| compound | space group | system | method | theoretical band gap Eg [eV] | experimental value |
|---|---|---|---|---|---|
| rhombohedral ordered Sn0.2Ge0.8 | R3m, rhombohedral | uniaxial [0001] strain of +1.6% | revTPSS | 0.0 | - |
| monoclinic AgZnGaS3 | Cm, monoclinic | - | optB88-vdW | 0.6 | - |
| tetragonal rutile tin(IV) oxide | - | - | DFT (LDA) | 0.9 | optical gap = 3.63 eV (powder, diffuse reflectance) |
| L10 CoPt | P4/mmm, tetragonal | uniaxial [001] strain of -2% | DFT-PBEsol | 0.0 | unstrained CoPt (phase not stated): band gap = 0 eV (metallic, no gap) |
| hexagonal Ti4AlSiN2 | P-6m2, hexagonal | - | DFT-PBEsol | 0.0 | - |
| monoclinic ordered Sr0.5Ca0.5GeSe2 | P2/m, monoclinic | +2.4% (001) biaxial strain, out-of-plane dimension fixed | DFT-PBEsol | 1.2 | - |
| tetragonal MnOsAl | P4/nmm, tetragonal | +2% [100] uniaxial strain, lateral dimensions fixed | LDA (VWN) | 0.0 | - |
| hexagonal Hf4ZnGeC2 | P-6m2, hexagonal | - | hybrid DFT (HSE06) | 0.0 | - |
| rhombohedral PbB2GeO6 | R-3, rhombohedral | - | DD-r2SCANH | 6.7 | - |
| monoclinic ordered TaZr0.5Ti0.5Si | C2/m, monoclinic | - | DFT-PBEsol | 0.0 | - |
| trigonal Ba2CaSe3 | P-3m1, trigonal | in the Ba2CaTe3 lattice | DFT (r2SCAN) | 2.6 | - |
| tetragonal AgCuBi | I4mm, tetragonal | in the AgCuIn lattice | hybrid DFT (HSE06) | 0.0 | - |
| Na2LiZr3Rh3Sn3 | Imm2 | - | hybrid DFT (HSE06) | 1.6 | - |
| trigonal Ge2Y2S5 | P-3m1, trigonal | in the Ge2Bi2S5 lattice | hybrid DFT (HSE06) | 1.5 | - |
| Ge7Sn3 | Imm2 | - | AM05+SOC | 0.0 | - |
| tetragonal BeZnSn2As4 | I-42m, tetragonal | - | DFT (r2SCAN) | 0.5 | - |
| tetragonal beryllium dihydride | I-42d, tetragonal | uniaxial [100] strain of -1.2% | QSGW | 8.2 | - |
| orthorhombic NbW2MoSi8 | Cmmm, orthorhombic | - | HISS | 0.0 | - |
| hexagonal-diamond germanium | P63/mmc, hexagonal | +4.5% shear, axes [0001] and [11-20] | hybrid DFT (HSE06) | 0.2 | - |
| NaCaSb | F-43m | - | SCAN | 1.9 | - |
| rhombohedral ordered Sn0.3Ge0.1Si0.6 | R3m, rhombohedral | +3.38% shear, axes [0001] and [11-20] | hybrid DFT (HSE06) | 0.4 | - |
| In3GaP3As | Pm | -0.75% biaxial strain in the (001) plane | r2SCAN50 | 3.5 | - |
| tetragonal MgAg2SiTe4 | I-42m, tetragonal | -2% biaxial strain parallel to (100) | SCAN | 0.8 | - |
| tetragonal SrRu2Ge2 | I4/mmm, tetragonal | - | AM05 | 0.0 | - |